compound; space group; system; experiment; functional; remark; result
hexagonal CuCrO₂; P6₃/mmc; biaxial ε∥ = -0.75%, (0001) plane; unstrained CuCrO2 (R-3m): ordered moment 2.8 μB (single crystal, for Cr, 5 K, neutron diffraction); DFT-r2SCAN; -; maximum site-projected spin moment 2.738 Bohr magnetons
PuCo2; Fd-3m; -; -; DFT-PBEsol; "doubtful; without LO-TO splitting"; highest-frequency Γ mode without LO–TO splitting 288 cm-1
tetragonal ordered Ta₀.₂Nb₀.₈Mo; P4/mmm; -; -; PET-OMat-S (machine-learned potential); -; "C44 39.57 GPa; Poisson's ratio (Voigt–Reuss–Hill average) 0.378; longitudinal sound speed in the polycrystalline material 5.338 km/s; transverse elastic wave velocity in the polycrystal 2.361 km/s; Debye temperature (elastic) 309.1 K"
orthorhombic Co₃Cu₃Al₂; Amm2; -; -; DFT-PBEsol; -; "length of lattice vector a 4.094 angstrom; b lattice parameter 5.037 angstrom; c lattice constant 8.782 angstrom; calculated density 7.727 g/cm3; average distance from each atom to its closest neighbor 2.490 angstrom; shortest Al–neighbor distance in the first coordination shell 2.501 angstrom"